1. Ba2Cu2ThS5 (C2/m), (100) facet, outermost layer Ba, subsurface S, from the bulk band edges: DFT-HSE06 electron affinity 2.72 eV
2. Cs2PdI2Br4 (I4/mmm), (100) facet, outermost layer 2 Br, subsurface Cs2PdI2, from the bulk band edges: DFT-HSE06 electron affinity 5.76 eV
3. SnS (P2_12_12_1), (100) facet, outermost layer Sn, subsurface Sn and S, from the bulk band edges: DFT-HSE06 electron affinity 3.62 eV; vs lab value: SnS (orthorhombic (GeS-type, Pnma)): electron affinity 3.78 eV ((100) face, photoemission plus optical absorption)
4. Ba2CaWO6 (I4/m), (001) facet, outermost layer O, subsurface 2 Ba, from the bulk band edges: DFT-HSE06 electron affinity 0.91 eV
5. Cu2HgSiTeS3 (Cm), (110) surface, ending in half a plane of Hg over Te, from the bulk band edges: DFT-HSE06 electron affinity 3.80 eV
6. monoclinic MnV2O6, (10-1) facet, outermost layer O, subsurface O and VO, from the bulk band edges: r2SCAN+U electron affinity 5.08 eV
7. K3DyAs2S8 (C2/c), (010) facet, outermost layer half a layer of K, subsurface KS2, from the bulk band edges: r2SCAN+rVV10 (remark: 4f levels left out) electron affinity 2.77 eV
8. NbVO5 (Pnma), (101) surface, ending in half a plane of O over Nb, from the bulk band edges: DFT-r2SCAN electron affinity 6.50 eV
9. InTeS (P2_1/c), (110) facet, outermost layer Te, subsurface 2 S, from the bulk band edges: DFT-HSE06 electron affinity 4.77 eV
10. CdZnSi2As4 (I-4), (100) surface, ending in As over As and CdZnSi2, from the bulk band edges: DFT-HSE06 electron affinity 3.62 eV
11. LiReO4 (P-1), (010) facet, outermost layer half a layer of O, subsurface LiO (out of Li2ReO2), Re, O and O, from the bulk band edges: DFT-r2SCAN electron affinity 3.84 eV
12. DyPtSb (F-43m), (100) surface, ending in half a plane of Pt over DySb, from the bulk band edges: DFT-r2SCAN (remark: 4f levels left out) electron affinity 3.50 eV
13. Ca4MnF10 (R-3m), (0001) facet, outermost layer F, subsurface Ca, F, F, Ca, F and F, from the bulk band edges: DFT-HSE06 electron affinity 0.77 eV
14. MgBeTe2 (I-42d), (102) facet, outermost layer Te, subsurface Mg2Be2Te2, from the bulk band edges: DFT-HSE06 electron affinity 3.11 eV
15. Ag2In2SeS3 (C2), (110) facet, outermost layer Ag, subsurface S and Ag, from the bulk band edges: r2SCAN+rVV10 electron affinity 5.18 eV
16. BaPtTeO6 (P312), (11-22) surface, ending in O over 2 O, from the bulk band edges: DFT-r2SCAN electron affinity 3.60 eV
17. AgVTeO5 (P21/c), (001) surface, ending in 2 O over V, from the bulk band edges: DFT-HSE06 electron affinity 3.73 eV
18. Sr3Al2O6 (I4/mmm), (105) facet, outermost layer O, subsurface O, from the bulk band edges: DFT-r2SCAN electron affinity 2.02 eV
19. Bi4MgO8 (P-1), (001) surface, ending in half a plane of Bi over Bi and O, from the bulk band edges: DFT-r2SCAN electron affinity 3.54 eV
20. ScAs3S6 (P21/m), (10-1) surface, ending in As over S and S, from the bulk band edges: DFT-HSE06 electron affinity 4.14 eV
21. BaZnMo2O8 (P-3m1), (10-12) facet, outermost layer half a layer of O, subsurface half a layer of O and MoO2, from the bulk band edges: DFT-r2SCAN electron affinity 3.17 eV
22. YSc5N6 (C2/m), (131) facet, outermost layer YSc5N6, subsurface YSc5N6, from the bulk band edges: DFT-r2SCAN electron affinity 3.25 eV
23. Zn4BeS5 (I-4m2), (100) facet, outermost layer Zn4BeS5, subsurface Zn4BeS5, from the bulk band edges: DFT-HSE06 electron affinity 3.00 eV
24. Cd3BeTe4 (P-43m), (110) facet, outermost layer CdBeTe2, subsurface Te, from the bulk band edges: r2SCAN+rVV10 electron affinity 3.89 eV
25. Ca3Al2As4 (C2/c), (110) facet, outermost layer As, subsurface Al, from the bulk band edges: DFT-r2SCAN electron affinity 2.54 eV
26. BaNi2V2O8 (R-3), (01-12) surface, ending in O over Ni, from the bulk band edges: r2SCAN+U electron affinity 3.70 eV
27. CdSiN2 (I-42d), (101) facet, outermost layer half a layer of N, subsurface Cd, from the bulk band edges: DFT-HSE06 electron affinity 2.41 eV
28. Ge2TeS (P21/m), (10-1) surface, ending in Ge over Te, from the bulk band edges: DFT-HSE06 electron affinity 3.78 eV
29. Cs3Co(NO2)6 (Fm-3), (111) facet, outermost layer half a layer of Cs, subsurface 3 O, from the bulk band edges: DFT-HSE06 electron affinity 1.80 eV
30. LiCrSi2O6 (P2_1/c), (100) facet, outermost layer half a layer of O, subsurface O, Si, Si, O, 2 O and LiCr, from the bulk band edges: DFT-HSE06 electron affinity 3.19 eV
31. HgCd2SeS2 (Cmc2_1), (110) facet, outermost layer HgCdSeS, subsurface Cd2S2, from the bulk band edges: DFT-HSE06 electron affinity 4.90 eV
32. ordered In0.75Al0.25P (P-43m), (110) facet, outermost layer P, subsurface 2 In, from the bulk band edges: DFT-HSE06 electron affinity 3.72 eV